Calculated properties

At the rigid-ion Morse (force field) level, magnesium metasilicate [Cm] (remark: without LO-TO splitting) shows a top zone-centre optical mode of 964 cm^-1. Experimentally, MgSiO3 (R-3) has a highest zone-centre phonon of 802 cm⁻¹ (powder, 293 K, Raman spectroscopy). At the PET-MAD-S 1.6 (machine-learned potential) level, AgYLiP2 [Pmmm] (remark: doubtful: it relaxed to a cell whose proportions differ from the given one's by over 8%; without LO-TO splitting) shows a top zone-centre optical mode of 414 cm^-1. At the PET-MAD-S 1.6 (machine-learned potential) level, Mg2PBr [P3m1] (remark: without LO-TO splitting) shows a top zone-centre optical mode of 333 cm^-1. According to MACE-MPA-0 (machine-learned potential), ZnSiBi2 [P4/mmm] (remark: without LO-TO splitting) has a top zone-centre optical mode of 98 cm^-1. At the r²SCAN level, B2NP [P3m1] (remark: without LO-TO splitting) shows a top zone-centre optical mode of 970 cm^-1. According to GGA-PBEsol, TiPbBa2O6 [Fm-3m] (remark: without LO-TO splitting) has a top zone-centre optical mode of 721 cm^-1. According to PET-OMAD-S (machine-learned potential), PbGe2 [P3m1] (remark: without LO-TO splitting) has a top zone-centre optical mode of 265 cm^-1. According to GGA-PBEsol, SnGe2O6 [C2/c] (+1% biaxial strain in the (001) plane) (remark: without LO-TO splitting) has a top zone-centre optical mode of 942 cm^-1. At the GGA-PBE level, L10 CuNi (remark: without LO-TO splitting) shows a top zone-centre optical mode of 274 cm^-1. At the PET-MAD-S 1.6 (machine-learned potential) level, WHf2 [Cmmm] (remark: without LO-TO splitting) shows a top zone-centre optical mode of 161 cm^-1. According to PET-OMAD-S (machine-learned potential), ZrHf2CN2 [Imm2] (remark: without LO-TO splitting) has a top zone-centre optical mode of 622 cm^-1. According to PET-OMat-S (machine-learned potential), HgCdSeTe [P4/mmm] (remark: without LO-TO splitting) has a top zone-centre optical mode of 124 cm^-1. At the SevenNet-0 (machine-learned potential) level, ordered Ga0.8Al0.2P [Cm] (remark: without LO-TO splitting) shows a top zone-centre optical mode of 378 cm^-1. At the PBE+D3(BJ) level, ordered InSe0.5S0.5 [P63mc] (remark: without LO-TO splitting) shows a top zone-centre optical mode of 272 cm^-1. According to PET-OMat-S (machine-learned potential), AgLiB2C2 [P-3m1] (remark: without LO-TO splitting) has a top zone-centre optical mode of 1081 cm^-1. According to PET-OMat-S (machine-learned potential), CuRu2Co [P-6m2] (remark: without LO-TO splitting) has a top zone-centre optical mode of 280 cm^-1. At the PET-OMAD-S (machine-learned potential) level, trigonal K1.5Na0.5CrO4 (remark: without LO-TO splitting) shows a top zone-centre optical mode of 969 cm^-1. Measurements on it find a highest zone-centre phonon of 943.5 cm⁻¹ (powder, 297 K, infrared absorption). At the GGA-PBE level, ordered Ge0.75Si0.25 [C2/m] (remark: without LO-TO splitting) shows a top zone-centre optical mode of 436 cm^-1. At the GGA-PBEsol level, sodium metaantimonite [P4mm] (-2% biaxial strain in the (110) plane) (remark: without LO-TO splitting) shows a top zone-centre optical mode of 464 cm^-1. At the PBE+D3(BJ) level, ordered GaSe0.5S0.5 [P63mc] (+1% uniaxial strain along [1-100]) (remark: without LO-TO splitting) shows a top zone-centre optical mode of 332 cm^-1. As measured, unstrained GaSe0.5S0.5 (alloy, layered hexagonal, P63/mmc) has a highest zone-centre phonon of 340 cm⁻¹ (Raman spectroscopy). According to MACE-MPA-0 (machine-learned potential), Mg3SeTe2 [P-6m2] (remark: without LO-TO splitting) has a top zone-centre optical mode of 288 cm^-1. At the non-SCC DFTB+LJ (tight binding) level, a sheet of carbon (-2% uniaxial strain in its plane, at right angles to a shortest lattice vector) (remark: doubtful: the k-mesh, or the interpolation on it, may be too coarse; without LO-TO splitting) shows a top zone-centre optical mode of 1839 cm^-1. According to PET-OMat-S (machine-learned potential), Al2AsBi [P3m1] (remark: without LO-TO splitting) has a top zone-centre optical mode of 337 cm^-1. According to LDA, CuAl [P-6m2] (+2.4% biaxial strain in the (0001) plane) (remark: without LO-TO splitting) has a top zone-centre optical mode of 316 cm^-1. According to GGA-PBE, ZrSnPb2O6 [Fm-3m] (remark: without LO-TO splitting) has a top zone-centre optical mode of 780 cm^-1. At the GGA-PBEsol level, α-magnesium dihydride [P42/mnm] (remark: without LO-TO splitting) shows a top zone-centre optical mode of 1485 cm^-1. According to LDA, lutetium oxide chloride [P4/nmm] (on the lattice of LaOCl) (remark: without LO-TO splitting) has a top zone-centre optical mode of 461 cm^-1. At the GGA-PBEsol level, ordered Sc0.5In0.5N [R-3m] (+2% biaxial strain in the (10-10) plane) (remark: without LO-TO splitting) shows a top zone-centre optical mode of 558 cm^-1. At the GFN1-xTB (tight binding) level, gamma-cuprous bromide [F-43m] (+1% biaxial strain in the (001) plane) (remark: without LO-TO splitting) shows a top zone-centre optical mode of 168 cm^-1. As measured, unstrained CuBr (F-43m) has a highest zone-centre phonon of 135 cm⁻¹ (77 K, inelastic neutron scattering). According to MACE-MPA-0 (machine-learned potential), W2GeSiO8 [Cmm2] (remark: without LO-TO splitting) has a top zone-centre optical mode of 730 cm^-1. At the GGA-PBE level, NaCl-type thallous bromide (remark: without LO-TO splitting) shows a top zone-centre optical mode of 47 cm^-1. As measured, TlBr (Pm-3m) has a zone-centre TO phonon of 43 cm⁻¹ (infrared reflectivity oscillator fit). According to rigid-ion Morse (force field), zirconium oxide [P42/nmc] (+1.2% biaxial strain in the (001) plane) (remark: doubtful; without LO-TO splitting) has a top zone-centre optical mode of 720 cm^-1. Experiment gives unstrained ZrO2 (tetragonal, P42/nmc) a highest zone-centre phonon of 648 cm⁻¹ (powder, Raman spectroscopy).